Crystal	Symmetry	Method	Remark	Result	observed
scandium yttrium nitride Sc4YN5	#87	DFT-PBEsol	-	C44 153.3 GPa; polycrystalline Poisson's ratio ν (Hill average) 0.197; longitudinal sound speed in the polycrystalline material 9.209 km/s; transverse elastic wave velocity in the polycrystal 5.658 km/s; Debye temperature from elastic wave velocities 815.6 K	-
lithium yttrium telluride LiYTe2	#141	MACE-MPA-0+D3(BJ) (machine-learned potential)	-	C44 19.83 GPa; polycrystalline Poisson's ratio ν (Hill average) 0.220; longitudinal sound speed in the polycrystalline material 3.734 km/s; transverse elastic wave velocity in the polycrystal 2.238 km/s; Debye temperature from elastic wave velocities 244.3 K	-
CoPdNi4 intermetallic	#216	DFT (r2SCAN)	-	C44 79.87 GPa; maximum local spin moment 2.256 μ_B; polycrystalline Poisson's ratio ν (Hill average) 0.301; longitudinal sound speed in the polycrystalline material 4.846 km/s; transverse elastic wave velocity in the polycrystal 2.587 km/s; Debye temperature from elastic wave velocities 379.4 K	-
tantalum titanium vanadium nitride Ta4TiVN6	#174	MACE-MPA-0 (machine-learned potential)	-	C44 97.39 GPa; polycrystalline Poisson's ratio ν (Hill average) 0.351; longitudinal sound speed in the polycrystalline material 5.863 km/s; transverse elastic wave velocity in the polycrystal 2.811 km/s; Debye temperature from elastic wave velocities 427.5 K	-
chalcopyrite CuGaTe2	#122	DFT (r2SCAN)	-	C44 37.53 GPa; polycrystalline Poisson's ratio ν (Hill average) 0.283; longitudinal sound speed in the polycrystalline material 3.958 km/s; transverse elastic wave velocity in the polycrystal 2.179 km/s; Debye temperature from elastic wave velocities 240.0 K	longitudinal speed of sound = 3.817 km/s, transverse speed of sound = 2.072 km/s, Debye temperature = 229 K (from elastic constants, from speeds of sound)
NbRh2Hg intermetallic	#139	SevenNet-l3i5 (machine-learned potential)	doubtful: it relaxed to a cell whose proportions differ from the given one's by over 8%	C44 68.59 GPa; polycrystalline Poisson's ratio ν (Hill average) 0.420; longitudinal sound speed in the polycrystalline material 4.294 km/s; transverse elastic wave velocity in the polycrystal 1.593 km/s; Debye temperature from elastic wave velocities 211.3 K	-
RuCu8 intermetallic	#139	GFN1-xTB (tight binding)	-	C44 36.15 GPa; polycrystalline Poisson's ratio ν (Hill average) 0.378; longitudinal sound speed in the polycrystalline material 3.625 km/s; transverse elastic wave velocity in the polycrystal 1.607 km/s; Debye temperature from elastic wave velocities 224.1 K	-
zirconium titanium nitride ZrTi2N3	#129	PET-OMat-S (machine-learned potential)	-	C44 116.6 GPa; polycrystalline Poisson's ratio ν (Hill average) 0.257; longitudinal sound speed in the polycrystalline material 8.496 km/s; transverse elastic wave velocity in the polycrystal 4.856 km/s; Debye temperature from elastic wave velocities 731.7 K	-
TaCo2Al intermetallic	#123	PET-OMAD-S (machine-learned potential)	-	C44 96.47 GPa; polycrystalline Poisson's ratio ν (Hill average) 0.311; longitudinal sound speed in the polycrystalline material 5.393 km/s; transverse elastic wave velocity in the polycrystal 2.825 km/s; Debye temperature from elastic wave velocities 405.7 K	-
bismuth gallium oxide BiGaO3	#161	PET-OMAD-S (machine-learned potential)	-	C44 39.94 GPa; polycrystalline Poisson's ratio ν (Hill average) 0.332; longitudinal sound speed in the polycrystalline material 4.460 km/s; transverse elastic wave velocity in the polycrystal 2.235 km/s; Debye temperature from elastic wave velocities 325.6 K	-
CaRu2SiGe	#107	SevenNet-l3i5 (machine-learned potential)	-	C44 34.20 GPa; polycrystalline Poisson's ratio ν (Hill average) 0.329; longitudinal sound speed in the polycrystalline material 5.262 km/s; transverse elastic wave velocity in the polycrystal 2.659 km/s; Debye temperature from elastic wave velocities 339.5 K	-
CaPtAuIn	R3m	SevenNet-l3i5 (machine-learned potential)	-	C44 19.00 GPa; polycrystalline Poisson's ratio ν (Hill average) 0.364; longitudinal sound speed in the polycrystalline material 3.083 km/s; transverse elastic wave velocity in the polycrystal 1.425 km/s; Debye temperature from elastic wave velocities 168.3 K	-
Pt2CuZn5	I4/mmm	MACE-MPA-0 (machine-learned potential)	-	C44 58.06 GPa; polycrystalline Poisson's ratio ν (Hill average) 0.354; longitudinal sound speed in the polycrystalline material 4.086 km/s; transverse elastic wave velocity in the polycrystal 1.941 km/s; Debye temperature from elastic wave velocities 269.1 K	-
CoPd2In2 intermetallic	#156	PET-OMat-S (machine-learned potential)	-	C44 34.79 GPa; polycrystalline Poisson's ratio ν (Hill average) 0.389; longitudinal sound speed in the polycrystalline material 3.811 km/s; transverse elastic wave velocity in the polycrystal 1.623 km/s; Debye temperature from elastic wave velocities 207.2 K	-
Nb3W4Mo intermetallic	#123	PET-OMat-S (machine-learned potential)	-	C44 64.58 GPa; polycrystalline Poisson's ratio ν (Hill average) 0.352; longitudinal sound speed in the polycrystalline material 5.016 km/s; transverse elastic wave velocity in the polycrystal 2.399 km/s; Debye temperature from elastic wave velocities 313.5 K	-
CdPb5Se3Te3	#156	PET-OMAD-S (machine-learned potential)	-	C44 9.58 GPa; polycrystalline Poisson's ratio ν (Hill average) 0.411	-
Ba3As2P	P-62m	PET-OMAD-S+D3(BJ) (machine-learned potential)	-	C44 27.19 GPa; polycrystalline Poisson's ratio ν (Hill average) 0.300; longitudinal sound speed in the polycrystalline material 3.523 km/s; transverse elastic wave velocity in the polycrystal 1.883 km/s; Debye temperature from elastic wave velocities 196.6 K	-
YAgOSe	P4/nmm	MACE-MPA-0 (machine-learned potential)	-	C44 11.22 GPa; polycrystalline Poisson's ratio ν (Hill average) 0.332; longitudinal sound speed in the polycrystalline material 3.834 km/s; transverse elastic wave velocity in the polycrystal 1.922 km/s; Debye temperature from elastic wave velocities 241.0 K	-
ScAgZnAl intermetallic	#216	hybrid DFT (HSE06)	-	C44 60.71 GPa; polycrystalline Poisson's ratio ν (Hill average) 0.321; longitudinal sound speed in the polycrystalline material 4.912 km/s; transverse elastic wave velocity in the polycrystal 2.522 km/s; Debye temperature from elastic wave velocities 325.8 K	-
ordered InP0.4As0.4Sb0.2	#119	DFT-PBEsol	-	C44 34.43 GPa; polycrystalline Poisson's ratio ν (Hill average) 0.298; hardness (Vickers, empirical estimate) 3.965 GPa; longitudinal sound speed in the polycrystalline material 4.136 km/s; transverse elastic wave velocity in the polycrystal 2.219 km/s; Debye temperature from elastic wave velocities 242.2 K	-
yttrium niobium sulfide Y6NbS12	#148	MACE-MPA-0 (machine-learned potential)	-	C44 17.55 GPa; polycrystalline Poisson's ratio ν (Hill average) 0.374; longitudinal sound speed in the polycrystalline material 4.605 km/s; transverse elastic wave velocity in the polycrystal 2.062 km/s; Debye temperature from elastic wave velocities 241.6 K	-
Ir3Cu	R-3m	MACE-MPA-0 (machine-learned potential)	-	C44 101.1 GPa; polycrystalline Poisson's ratio ν (Hill average) 0.307; longitudinal sound speed in the polycrystalline material 5.143 km/s; transverse elastic wave velocity in the polycrystal 2.715 km/s; Debye temperature from elastic wave velocities 375.1 K	-
hafnium tantalum vanadium carbide Hf2TaVC4	#139	PET-OMat-S (machine-learned potential)	-	C44 169.9 GPa; polycrystalline Poisson's ratio ν (Hill average) 0.203; longitudinal sound speed in the polycrystalline material 6.572 km/s; transverse elastic wave velocity in the polycrystal 4.011 km/s; Debye temperature from elastic wave velocities 585.9 K	-
cadmium tin selenide CdSn4Se5	#87	DFT-PBEsol	-	C44 14.65 GPa; polycrystalline Poisson's ratio ν (Hill average) 0.304; longitudinal sound speed in the polycrystalline material 3.734 km/s; transverse elastic wave velocity in the polycrystal 1.982 km/s; Debye temperature from elastic wave velocities 223.6 K	-